DFT results

| Compound | Space group | System | Theory | Remark | Result | expt. |
|---|---|---|---|---|---|---|
| hexagonal plutonium trichloride | P63/m | +4.5% equibiaxial strain in (0001) | PBEsol+SOC | - | maximum atom-resolved spin moment 4.651 μ_B; maximum absolute local orbital moment 3.439 μ_B | - |
| rhombohedral Ag2BaGa | R-3m | - | r²SCAN | doubtful | intraband plasma energy for polarisation parallel to the c axis 1.900 eV | - |
| S | P3221 | - | PET-OMat-S+D3(BJ) (machine-learned potential) | doubtful: it relaxed to a cell whose proportions differ from the given one's by over 8%; without LO-TO splitting | highest-frequency Γ mode without LO–TO splitting 492 cm^-1 | S (orthorhombic (rhombic), Fddd): highest zone-centre phonon = 477 cm⁻¹ (100 K, Raman-active Ag internal mode, Raman scattering) |
| monoclinic Cd2CsKPo2S | Cm | - | HLE17 | - | theoretical smallest valence-to-conduction band gap at the same k-point 1.711 eV | - |
| monoclinic ordered Sr0.5Ca0.5O2 | C2 | - | LDA | - | K0 98 GPa | - |
| orthorhombic distrontium cuprate | Immm | - | optPBE-vdW | - | atomic volume 15 Å³ per atom | volume = 14.54 Å³/atom (diffraction) |
| orthorhombic IrMoNbRu | Pmmm | - | r²SCAN | - | ρ 13.13 g/cm^3; ⟨dNN⟩ 2.761 Å; lattice constant a 3.833 Å; length of lattice vector b 3.975 Å; length of lattice vector c 4.002 Å; mean distance d_avg of the 12 nearest atoms from the Mo site 2.784 Å | - |
| tetragonal Mg4Sr | I4/m | - | r²SCAN | - | ρ × λ parallel to the c axis 19.11 10⁻¹⁶ Ω m² | - |
| tetragonal Al4Rh3Ru | P4/mmm | - | r²SCAN | - | ρ 8.141 g/cm^3; ⟨dNN⟩ 2.558 Å; lattice constant a 2.980 Å; length of lattice vector c 11.89 Å; mean distance d_avg of the 14 nearest atoms from the Rh site 2.755 Å | - |
| orthorhombic magnesium hafnate | Cmcm | - | r²SCAN | - | lowest zone-center optical phonon frequency (negative if imaginary) -68.51 cm^-1 | - |
| Ca2Mg3La | P4/mmm | - | SevenNet-0 (machine-learned potential) | - | Hill shear modulus 10.34 GPa; Hill-averaged Young's modulus 27.45 GPa; elastic tensor component C11 33.54 GPa; elastic tensor component C12 23.16 GPa; elastic tensor component C13 22.49 GPa; elastic tensor component C33 34.80 GPa | - |
| orthorhombic Hf2O6PbSr | Imm2 | - | GGA-PBEsol | - | atomic volume 14 Å³ per atom | - |
| tetragonal Ag2Br3Cl2Cs3 | I4/mmm | under uniaxial strain of -2% in the [110] direction | CHGNet 0.3.0 (machine-learned potential) | - | E_strain 0.982 meV/atom; stress along the uniaxial loading direction (positive for tension) -0.396 GPa | - |
| tetragonal CoPtSi4 | P4/mmm | - | HSEsol | - | theoretical electronic band gap 0.0 eV | - |
| hexagonal CePdSb | P63/mmc | - | PET-OMat-S (machine-learned potential) | - | Hill shear modulus 30.40 GPa; Hill-averaged Young's modulus 79.92 GPa; elastic tensor component C11 141.4 GPa; elastic tensor component C12 81.76 GPa; elastic tensor component C13 44.76 GPa; elastic tensor component C33 75.17 GPa | - |
| tetragonal ClGdTe | P4/nmm | - | HSE03 | - | theoretical electronic band gap 0.6 eV | - |